Calculated properties

According to DD-r2SCANH with spin-orbit coupling, ScGaO₃ in Pm-3m has a difference between the lowest direct and fundamental band gaps (E_dir − Eg) in DD-r2SCANH of 0.81 eV. At the r²SCAN level, Er₆MnTe₂ in P-62m shows an average volume per atom of 26 Å³/atom. According to a constant relaxation time in r2SCAN with spin-orbit coupling, cementite-type Pd₃Si (temperature: 300) has a S (undoped, T = 300 K) of -7 uV/K. At the r2SCAN with spin-orbit coupling in second variation level, Ni₂Rh in I4/mmm shows an orbital magnetic moment of the most magnetic atom (r2SCAN) of 0.060 μ_B. According to r2SCAN+rVV10, potassium tetraselenotungstate(111) in Pnma has a surface energy γ of 0.2 J/m². According to evGW0, KLi₂As in Pmmn has a theoretical electronic band gap of 2.0 eV. At the r²SCAN level, wolframite-type indium niobate shows a crystallographic density Dx of 6.22 g/cc, an energy above the convex hull of competing phases of -54 meV atom⁻¹ and a cohesive energy (E_coh) of 5.85 eV/atom. According to r²SCAN, Ti₄CN₂(023) in Cmcm has a surface energy γ of 2.1 J/m². According to r²SCAN, MnPt₅(151) in Cmmm has an E_vac − EF of 5.2 eV. According to r²SCAN, Nb₂SiC in P6₃/mmc has a net magnetization of 0.0 μB per atom. At the r2SCAN+rVV10 level, ZnSnSbP in I212121 shows a net magnetization of 0.0 μB per atom. According to r2SCAN+rVV10, silicon monotelluride in R3m has an average volume per atom of 25 Å³/atom. According to HSE06 with spin-orbit coupling, palladinite (palladium oxide) has a theoretical electronic band gap of 0.8 eV. Experiment gives it a band gap of 0.8 eV. At the HSEsol level, HfMoSb₄ in Cm shows a theoretical electronic band gap of 0.0 eV. At the AFQMC on cohesion (with the RPA's size correction) level, chalcopyrite BeGeAs₂ shows a cohesive energy from auxiliary-field quantum Monte Carlo of 3.619 eV/atom and a correlation share of E_coh of 46 %. According to HSE, magnesium orthosilicate in P-3m1 has a theoretical electronic band gap of 6.7 eV. Measurements on Mg2SiO4 (forsterite, Pnma) find a band gap of 8.7 eV (300 K, normal-incidence specular reflectance). At the r²SCAN level, Mn₃Pd₅Sn₂ in R-3m shows a formation energy of -0.5 eV/atom. According to r²SCAN, antifluorite lithium sulfide has a net magnetization of 0.0 μB per atom. According to GGA-PBEsol, VCr₂C₂(011) in Cmcm (spin-restricted) has an E_vac − EF of 4.2 eV. At the r²SCAN level, Au₃InBi₂(100) in Cmcm shows a surface energy γ of 0.5 J/m². At the r²SCAN level, BeSiAsP(101) in I2₁2₁2₁ shows a surface energy γ of 1.2 J/m². According to r²SCAN, hexagonal ZrO in P-62m has a modulus of rigidity (G) of 127 GPa and a Young's modulus E of 317 GPa. According to r²SCAN, LiGaH4 in Cmcm has an incompressibility of 14 GPa. According to HSE, K₂NiO₂ in I4/mmm has a maximum local magnetic moment of 1.43 μ_B, a μ_0M_s of 0.00 T and a min(E_non-FM) − EFM of -7 meV per magnetic atom. At the r2SCAN+U level, Gd₂W₄O₁₅ in P2₁/c shows a modulus of rigidity (G) of 28 GPa and a Young's modulus E of 71 GPa. According to r2SCAN+DMFT at 600 K with a fixed double counting, RhPt₃ in I4/mmm (double counting: fixed, kelvin: 600) has a magnetic-ion contribution to the states at the poorer edge of the DMFT gap (0 if there is no gap or a wide band sets it) of 0.00 %. At the HSE level, delafossite silver indium oxide shows a theoretical smallest direct gap of 2.56 eV. As measured, it has a smallest direct gap of 3.0 eV (3-layer polytype, powder, diffuse reflectance). According to r²SCAN, ScCo₂Sn in Fm-3m has a net magnetization of 0.0 μB per atom. In experiments on it, the saturation moment per atom is 0.255 μB (at 4.2 or 5 K). According to r²SCAN, Sc₄SbS₃(010) in Cmmm has a surface energy γ of 0.5 J/m². At the r²SCAN level, barium zincate in P3₁21 shows a formation energy of -2.3 eV/atom. At the r²SCAN level, BaPd₅Si₂ in Immm shows a net magnetization of 0.0 μB per atom. At the r²SCAN level, TbRh3B2 in P6/mmm (no spin) shows a formation energy of -0.8 eV/atom.